First-principles data

Q: What does HSE give for Cd3I4Cl2 (Pmmn)?
A: The calculated minimum direct band gap is 3.45 eV.

Task: estimate the HSE result for monoclinic KP7 (P21/m, #11).
Answer: calculated minimum direct band gap 2.00 eV

Q: What does HSE give for NaAlH4 (P-6)?
A: The calculated minimum direct band gap is 4.58 eV.

Task: estimate the r²SCAN+rVV10 result for NaSrPO4 (Pnma).
Answer: calculated minimum direct band gap 5.12 eV

Task: estimate the r²SCAN result for BaB2S4 (I422).
Answer: calculated minimum direct band gap 2.89 eV

Q: What does HSE give for rhombohedral BaUO4 (R-3m, #166)?
A: The calculated minimum direct band gap is 3.71 eV.

Task: estimate the HSE result for CsLi3S2 (C2/m).
Answer: calculated minimum direct band gap 4.30 eV

Task: estimate the HSE result for cubic Cs2RbTlF6 (Fm-3m, #225).
Answer: calculated minimum direct band gap 6.12 eV

Experimentally, CdIn2Se4 (α, P-42m) has a smallest direct gap of 1.73 eV (absorption edge).
Q: What does HSE give for spinel CdIn2Se4 (Fd-3m, #227)?
A: The calculated minimum direct band gap is 1.28 eV.

Q: What does HSE give for monoclinic Sn2(SO4)F2 (P2, #3)?
A: The calculated minimum direct band gap is 3.65 eV.

Q: What does HSE give for CsLiHfSe3 (Cmcm)?
A: The calculated minimum direct band gap is 1.94 eV.

Task: estimate the HSE result for trigonal Sn2SBr2 (P-3m1, #164).
Answer: calculated minimum direct band gap 1.23 eV

As measured, Li2GeO3 (Cmc21) has an optical gap of 6.0 eV.
Task: estimate the HSE result for Li2GeO3 (Cmc21).
Answer: calculated minimum direct band gap 5.74 eV

Q: What does HSE give for orthorhombic La4AuO4I3 (Amm2, #38)?
A: The calculated minimum direct band gap is 3.39 eV.

Experimentally, PbBi2Se4 (R-3m) has a band gap of 0.32 eV.
Q: What does HSE give for rhombohedral PbBi2Se4 (R-3m, #166)?
A: The calculated minimum direct band gap is 0.90 eV and the bandgap calculated with spin–orbit coupling (SOC) is 0.21 eV.

Task: estimate the HSE result for KSeCN (R3m).
Answer: calculated minimum direct band gap 5.22 eV